alpha-quartz germania, (0001)-oriented surface | r²SCAN+rVV10 | surface energy 1.03 J/m²
La₅KH₅S₄ [No. 160], (0001)-oriented surface, alternate slab termination | DFT (r2SCAN) | surface energy 0.88 J/m²
KCd4P3 [R-3m] | hybrid DFT (HSE06) | calculated band gap 0.62 eV
BeGa2O4 [P21/m] | hybrid DFT (HSE06) | calculated band gap 4.68 eV
SnInF₃ [No. 2] | DFT (r2SCAN) | hole mass in the heaviest direction 1.78 mₑ | holes' distance to the next band at their edge 1.10 eV | electrons' least distance to the next band, among the states near their edge 0.98 eV | holes' least distance to the next band, among the states near their edge 0.44 eV | distance from the electrons' edge to the other spin's 0.00 eV | distance from the holes' edge to the other spin's 0.00 eV
BAs doped to 10^18.85 cm⁻³ with beryllium, grown at 900 °C in 10^−1 bar of hydrogen with the anion chemical potential a fraction 0.5 of the way from the anion-poor to the anion-rich limit, and subsequently annealed at 700 °C | VASP (PBEsol with hybrid band edges) | log10 of the holes per cm³ 18.85 | supersaturation -0.175 eV
B2 potassium iodide | r²SCAN+rVV10 | volume 38.1 Å³ per atom; vs measured: KI (Fm-3m): volume = 43.78 Å³/atom (diffraction)
Li2PO2N [Cmc21] | DFT (r2SCAN) | mean surface energy of the equilibrium shape 1.02 J/m² | share of the equilibrium shape on its main form of face 49 % | flatness of the equilibrium shape 2.04 | elongation of the equilibrium shape 1.49 | sphericity of the equilibrium shape 0.79 | formation energy of a 5 nm particle -1.962 eV per atom
(HF)2(HCl)(NH2F) | counterpoise-corrected MP2/CBS with CCSD(T) correction for pairs | share of the interaction beyond pairs 31.6 % | hold on the loosest molecule 40.6 kJ/mol
HfO2: polar orthorhombic HfO2 with 3 Si and 1 H added, and 3 Hf removed, in charge state −1, structure 0cb803 | Our DFT code (PBEsol) | energy from the start -1.68 eV
Ag₂Tl₂SiS₄ [No. 72], (001)-oriented surface | HSE06, with the vacuum from r²SCAN+rVV10 | ionisation energy by HSE06 4.77 eV | electron affinity by HSE06 at the most stable face 2.47 eV
EuScBi [I4/mmm] | r²SCAN+rVV10 | calculated band gap 0.00 eV
ThPo [No. 221] | DFT (PBE) | volume 30.8 Å³ per atom
MoSnO₅ [No. 2] | G0W0@r²SCAN | calculated band gap by G0W0 3.87 eV
Pd₂Ca₅Ge [No. 63] | DFT (r2SCAN) | formation energy -0.57 eV per atom
Si-containing Ge(001) at +1% strain in equilibrium with a reservoir of Bi at Δμ = −0.05 eV | DFT (r2SCAN) | surface energy 0.365 J/m² | clearing potential -0.747 eV | mean surface stress -0.261 N/m | distance to a phase boundary 0.70 eV | segregation energy 0.0779 eV